Within r²SCAN, triclinic AgMnInS3 (P1) is found to have a V/N of 23.5 Å3/atom.
monoclinic Nb8Ni3Ru (C2/m) ((001) biaxial strain, ε = -2%) was studied in PBEsol (remark: without LO-TO splitting), where its highest-frequency Γ mode without LO–TO splitting equals 270 cm^-1.
Within HSE06, tetragonal MnPtCu2 (I4/mmm) (remark: without LO-TO splitting) is found to have a highest-frequency Γ mode without LO–TO splitting of 227 cm^-1.
When unstrained BaO2 (I4/mmm) is measured, the static permittivity is 10.7 (298 K, at 2 MHz). tetragonal barium peroxide (I4/mmm) (under uniaxial strain of +0.75% in the [001] direction) was studied in r²SCAN, where its total (electronic + ionic) dielectric constant equals 14.1.
monoclinic AuPbCl3 (Pm) was studied in HSE06, where its theoretical energy gap equals 4.16 eV.
Within optB86b-vdW, 1T-hafnium diselenide (P-3m1) is found to have a lowest q = 0 optical phonon frequency ν_opt (minus sign if imaginary) of 92.24 cm^-1.
In experiments on PbS0.5Se0.5 (alloy, Fm-3m) at ambient pressure, the band gap is 0.33 eV (300 K). Within r²SCAN, tetragonal Pb2SSe (I41/amd) (under 1 GPa pressure) is found to have a theoretical minimum direct band gap of 0.596 eV.
monoclinic InAl4SbP4 (Cm) was studied in PBEsol (remark: doubtful), where its mean clamped-ion dielectric constant equals 9.703 and its n∞ (orientational average) equals 3.115.
Within HSE06, cubic CdSc3C (Pm-3m) is found to have a V/N of 18.9 Å3/atom.
tetragonal LaSc2InN (P4/mmm) was studied in HSE06, where its density of states N(E) averaged over approximately EF ± 0.4 eV equals 0.474 states/eV per atom and its highest Γ-point phonon frequency of the simulation cell equals 436.4 cm^-1.
Within r²SCAN, tetragonal InAl3Sb4 (I-42m) is found to have a total (electronic + ionic) dielectric constant of 12.7.
Experimentally, unstrained Ag (P63/mmc) has a volume of 18.04 Å³/atom (diffraction). Within MACE-MPA-0 (machine-learned potential), 4H hexagonal elemental silver (under uniaxial strain of +2.4% in the [11-20] direction) is found to have a V/N of 18.1 Å3/atom.
tetragonal GaAlN2 (P4/mmm) ((100) biaxial strain, ε = -2%) was studied in rMS-RPBEl, where its theoretical minimum direct band gap equals 2.292 eV.
Within r2SCAN+D3(BJ)-ATM, trigonal MgZn5S4Se2 (P3m1) is found to have a hole effective mass (harmonic mean over directions) of 0.460 m₀.
Within r²SCAN, rhombohedral CaSc2ZrO6 (R-3) is found to have a lowest q = 0 optical phonon frequency ν_opt (minus sign if imaginary) of 159.2 cm^-1.
monoclinic GeAlGaO4 (Cc) was studied in HSE06 (remark: doubtful: it includes the strain energy of another functional's geometry), where its ΔE_mix vs. Ama2 GeGa2O4 and Ama2 GeAl2O4 equals 1.593 meV per atom.